Simulation summary

Crystal, Symmetry, System, Theory, Remark, Result, experiment
Mg4PdAg2, R-3m, -, HSE06 hybrid DFT, -, density of states within about 0.2 eV of the Fermi level 0.320 states/eV per atom, -
Mg2La, Fd-3m, same cell size and shape as Mg2Y, r2SCAN meta-GGA, doubtful, density of states within about 0.2 eV of the Fermi level 0.722 states/eV per atom, -
gold (Au), -, under uniaxial strain of +1% in the [110] direction, WC, -, "density of states within about 0.2 eV of the Fermi level 0.277 states/eV per atom; mean Fermi velocity 13.74 10⁵ m/s; Drude plasma energy (mean over directions) 9.029 eV; resistivity times mean free path, ρλ (mean over directions) 8.415 10⁻¹⁶ Ω m²; energy relative to the unstrained cell 0.461 meV/atom; uniaxial stress, positive in tension 0.918 GPa", "unstrained Au (Fm-3m): plasma energy = 9 eV (approximate, Drude plasma energy)"
BaAlF6, Fm-3m, -, WC, -, density of states within about 0.2 eV of the Fermi level 1.837 states/eV per atom, -
Zr4Nb3, I4/mmm, -, r2SCAN+SOC, -, density of states within about 0.2 eV of the Fermi level 1.825 states/eV per atom, -
iron monoboride (FeB), Cmcm, -, BEEF-vdW, -, density of states within about 0.2 eV of the Fermi level 0.718 states/eV per atom; mean Fermi velocity 3.000 10⁵ m/s; spin polarisation near the Fermi level -45.85 %; largest spin moment on one atom 1.608 μB, "FeB (Pnma): ordered moment = 1.1 μB (for Fe, 4 K, magnetisation)"
VFe3, Pm-3m, under uniaxial strain of +0.5% in the [111] direction, r2SCAN+SOC, doubtful, "density of states within about 0.2 eV of the Fermi level 0.863 states/eV per atom; largest spin moment on one atom 2.361 μB; largest orbital moment on one atom, in size 0.065 μB", -
Mo4CuPt3, Amm2, -, r2SCAN+SOC, -, density of states within about 0.2 eV of the Fermi level 0.618 states/eV per atom, -
In2Ga2N3As, Pmm2, -, DFT (PBEsol), -, density of states within about 0.2 eV of the Fermi level 0.115 states/eV per atom, -
Fe5SiAs, P4/mmm, -2% biaxial strain parallel to (001), DFT (PBEsol), -, "density of states within about 0.2 eV of the Fermi level 1.076 states/eV per atom; spin polarisation near the Fermi level -69.25 %; largest spin moment on one atom 2.143 μB; energy relative to the unstrained cell 1.713 meV/atom; mean in-plane stress, positive in tension -0.881 GPa", -
YZr2B6, P6/mmm, -, OFR2, -, density of states within about 0.2 eV of the Fermi level 0.173 states/eV per atom, -
LaRh2Si2N, I4/mmm, -, DFT (PBEsol), -, density of states within about 0.2 eV of the Fermi level 0.378 states/eV per atom, -